crystal & space group & system & functional & remark & result & experimental value \\
\hline
Sc3ZrN4 & Cmmm & - & r²SCAN & - & formation energy -2.2 eV per atom & - \\
Ho$_5$AsTe$_5$ & C2/m & - & r2SCAN+rVV10 & - & density 7.88 g/cm³; energy above competing phases 14 meV/atom; states at Fermi level 0.32 per eV per atom & - \\
GaAlN$_2$ & P3m1 & - & r2SCAN+rVV10 & - & formation energy -1.2 eV per atom & - \\
CdZn$_4$S$_5$ & P3m1 & - & r²SCAN & - & bulk modulus 73 GPa & - \\
tetragonal TiSnO3 & P4mm & - & r2SCAN+U+rVV10 & - & theoretical band gap 1.4 eV & TiSnO3 (R-3): band gap = 1.82 eV (powder, diffuse reflectance) \\
Hg4TeS3 & Pmn21 & - & r2SCAN+rVV10 & - & net magnetic moment 0.0 μB per atom & - \\
ZnBe$_3$Te$_4$ & I$\bar{4}$2m & (102) slab & r2SCAN+rVV10 & - & ionization potential 5.5 eV & - \\
Sc$_3$RhO & Cmcm & - & r2SCAN, quasi-harmonic to first order & - & mean linear thermal expansion at 300 K by r2SCAN 12.5 10⁻⁶/K; mean linear thermal expansion from 300 to 1000 K by r2SCAN 13.5 10⁻⁶/K; mean Grüneisen parameter at 300 K by r2SCAN 1.89; thermal pressure coefficient at 300 K by r2SCAN 4.50 MPa/K & - \\
Y$_2$SiP & Cmcm & - & optB86b-vdW & - & net magnetic moment 0.0 μB per atom & - \\
LaNi2GeSb & P4/nmm & - & RPBE & −0.80 eV on another face & adsorption energy of H less that of CH3 by RPBE -1.23 eV & - \\
Sr$_2$RhZn & R3m & - & r²SCAN & - & formation energy -0.4 eV per atom & - \\
beryllium arsenide (Be$_3$As$_2$) & Ia$\bar{3}$ & spin polarization neglected & r2SCAN+rVV10 & - & density 3.97 g/cm³; cohesive energy 3.70 eV/atom & - \\
Sc$_2$PdAl & Fm$\bar{3}$m & - & r²SCAN & - & formation energy -0.6 eV per atom & - \\
ScZr$_2$Co & Pnma & (111) slab, spin polarization neglected & r²SCAN & - & surface energy 1.7 J/m² & - \\
WRu3In2 & Cmmm & - & r²SCAN & - & formation energy 0.0 eV per atom & - \\
Hf$_3$B$_4$ & Immm & - & PBEsol & - & bulk modulus 221 GPa & - \\